First-principles data

trigonal As3 B1 Ga2 in P3m1, biaxially strained by +1% in the (0001) plane by GGA-PBE -> strain normal to the (0001) plane -0.405 %
orthorhombic O5 Ta2 in Cmmm, uniaxially strained by -1.5% along [100] by GGA-PBE -> calculated smallest direct gap 2.833 eV [measured: unstrained O5 Ta2 (Amm2): band gap 4.0 eV (powder, diffuse reflectance)]
monoclinic La1 O8 Ta2 Y1 in P2 by r²SCAN -> calculated band gap 4.41 eV
tetragonal Cu1 H2 Li1 in P4/mmm by vdW-DF (remark: without LO-TO splitting) -> top optical phonon 1349 cm⁻¹
D03 Ni₃Sb by LDA -> density of states within about 0.2 eV of the Fermi level 0.681 states/eV per atom, mean Fermi velocity 5.072 10⁵ m/s
hexagonal Hf1 N2 W1 in P-6, biaxially strained by +2.4% in the (0001) plane by GGA-PBE (remark: doubtful) -> energy relative to the unstrained cell 23.99 meV/atom
trigonal C1 N1 Ta1 V1 in P3m1, biaxially strained by +3% in the (10-10) plane by PET-OMat-S (machine-learned potential) -> energy relative to the unstrained cell 37.47 meV/atom, mean in-plane stress, positive in tension 18.88 GPa
ScInGaN3 in P-3m1 by GGA-PBE -> mean electron mass 0.30 electron masses
tetragonal Ge1 Hf1 O8 Si2 in I-4m2, biaxially strained by -1.6% in the (001) plane by GGA-PBE -> calculated smallest direct gap 1.440 eV
CoZnO2 in P3m1, spins alternating (0001) planes by GGA-PBEsol -> calculated band gap 0.00 eV
trigonal ordered Ti₀.₅Zr₀.₅S₂ in P3m1, +1.5% strain along the [11-20] axis, no transverse cell relaxation by GLLB-SC -> hole mass (harmonic mean over directions) 0.700 m_e
eta-Hf₃N₂, +2% strain along the [0001] axis, no transverse cell relaxation by GGA-PBE -> density of states within about 0.2 eV of the Fermi level 0.328 states/eV per atom, energy relative to the unstrained cell 6.527 meV/atom, uniaxial stress, positive in tension 7.390 GPa
altaite (PbTe), biaxially strained by -1% in the (001) plane by SevenNet-0 (machine-learned potential) -> volume 34.8 Å³ per atom [measured: unstrained PbTe (Fm-3m): volume 33.60 Å³/atom (diffraction)]
trigonal ordered WS₁.₅Se₀.₅ in P3m1 by LDA -> volume 17.7 Å³ per atom
Hf2ZrTi2N5 in I4/mmm, +1.5% biaxial strain in the (001) plane, other dimensions held by GGA-PBEsol -> mean distance to the nearest neighbour 2.169 Å, shortest distance from N to its first shell of neighbours 2.134 Å, longest distance from N to its first shell of neighbours 2.305 Å
rhombohedral Al1 Li1 O6 Sn2 in R3 by rigid-ion Morse (force field) -> bulk modulus 170 GPa